Simulation summary

We ran DFT-LDA on Be3Mn (Pm-3m) and found that its net magnetic moment μ is 0.19 μB per atom.
When Fe6SnGe2Si3 (P3m1) is calculated with WC, the net magnetic moment μ is 0.53 μB per atom.
When a (111)-oriented L12 Ni3Fe surface (Pm-3m) (6.0 Å thin film) is calculated with DFT (PBEsol), the net magnetic moment μ is 1.27 μB per atom.
We ran DFT (PBE) on a (001) film of Ni2Cu3 (about 13 Å thick ({110} on the underlying cubic axes), with Co for the outermost Ni) (remark: doubtful) and found that its net magnetic moment μ is 0.42 μB per atom.
We ran optB88-vdW on a (010)-oriented Ti3CrN4 surface (C2/m) (7.4 Å thin film) and found that its net magnetic moment μ is 0.20 μB per atom.
We ran DFT (PBEsol) on a (010)-cut slab of CoFe (slab thickness ca. 10 Å, Miller indices {110} in the underlying cubic lattice, Ti substitution at the outermost Fe positions) (remark: doubtful) and found that its net magnetic moment μ is 1.28 μB per atom.
We ran DFT (PBEsol) on a (001)-cut slab of NiH (thickness of about 11 Å, with substitution of the outermost Ni by Co) and found that its net magnetic moment μ is 0.27 μB per atom.
When a (001)-oriented MnAs surface (Pnma) (11.9 Å thin film) is calculated with rev-vdW-DF2, the net magnetic moment μ is 0.96 μB per atom.
We ran DFT (PBEsol) on a (0001)-cut slab of Ru2Ir (slab thickness ca. 13 Å, Miller indices {111} in the underlying cubic lattice, Fe substitution at the outermost Ru positions) and found that its net magnetic moment μ is 0.92 μB per atom.
We ran DFT (PBE) on a (111)-oriented fcc Ni surface (16.0 Å thin film) and found that its net magnetic moment μ is 0.66 μB per atom.
We ran DFT-LDA on the (110) surface of Fe2CoNi (P4/mmm) (6.1 Å film) and found that its net magnetic moment μ is 1.91 μB per atom.
We ran DFT (PBE) on the (100) surface of CoAl (Pmmn) (8.0 Å film) and found that its net magnetic moment μ is 0.29 μB per atom.
We ran DFT-LDA on Co3Cu2 (Immm) and found that its net magnetic moment μ is 0.87 μB per atom.
When a (111)-cut slab of GdPt3 (thickness of about 9 Å, with substitution of the outermost Gd by Zr) is calculated with DFT (PBEsol), the net magnetic moment μ is 0.89 μB per atom.
As measured, FePt (P4/mmm) has a net moment of 1.7 μB/atom. When L10 FePt (P4/mmm) is calculated with DFT (PBE), the net magnetic moment μ is 1.60 μB per atom.
We ran DFT (PBEsol) on a (001)-oriented bcc Fe surface (Im-3m) (4.2 Å thin film) and found that its net magnetic moment μ is 2.74 μB per atom.
When a (001)-oriented B20 MnSi surface (P2_13) (6.7 Å thin film) is calculated with DFT-LDA, the net magnetic moment μ is 0.83 μB per atom.
When the (110) surface of MnFePtGa (F-43m) (4.2 Å film) is calculated with DFT (PBE), the net magnetic moment μ is 1.66 μB per atom.
We ran RPBE on a (010)-cut slab of NbMn (slab thickness ca. 11 Å, Miller indices {110} in the underlying cubic lattice, V substitution at the outermost Mn positions) and found that its net magnetic moment μ is 0.11 μB per atom.
We ran PBE+D3(BJ) on a two-dimensional crystal of MgCuClBr3 (Cm) (1L) and found that its net magnetic moment μ is 0.16 μB per atom.
We ran r2SCAN meta-GGA on a (001)-oriented B-phase VO2 surface (6.2 Å thin film) and found that its net magnetic moment μ is 0.33 μB per atom.
As measured, MnNi2Sb (Fm-3m) has a saturation moment per atom of 0.8175 μB (low-temperature magnetization). When Heusler MnNi2Sb (Fm-3m) is calculated with DFT (PBE), the net magnetic moment μ is 0.96 μB per atom.
When the (001) surface of Pd3Ni (C2/c) (6.6 Å film) is calculated with DFT (PBEsol), the net magnetic moment μ is 0.48 μB per atom.
We ran DFT (PBE) on the (110) surface of MnPtSb (F-43m) (10.9 Å film) and found that its net magnetic moment μ is 1.34 μB per atom.
When Co3Ge2S2 (R-3m) is calculated with WC, the net magnetic moment μ is 0.05 μB per atom.
When a sheet of MnBi2Se2Te2 (R-3m) (1 layer) is calculated with LDA (VWN), the net magnetic moment μ is 0.71 μB per atom.
We ran HSEsol on TiFeI6 (R3) (remark: doubtful) and found that its net magnetic moment μ is 0.50 μB per atom.
When the (100) surface of Mn2Sb (P4/nmm) (3.9 Å film) is calculated with DFT (PBEsol) (remark: not the ground state), the net magnetic moment μ is 2.25 μB per atom.
We ran DFT (PBEsol) on the (11-20) surface of CuFe (R-3m) (8.7 Å film) and found that its net magnetic moment μ is 1.35 μB per atom.
We ran DFT (PBEsol) on Mn2CoPd (P4/mmm) and found that its net magnetic moment μ is 2.24 μB per atom.
We ran DFT (PBE) on the (11-20) surface of PdNi (P-6m2) (4.1 Å film) and found that its net magnetic moment μ is 0.58 μB per atom.
We ran DFT (PBE) on a (11-20)-oriented Co2Ni3Cu2 surface (R3m) (5.0 Å thin film) and found that its net magnetic moment μ is 0.80 μB per atom.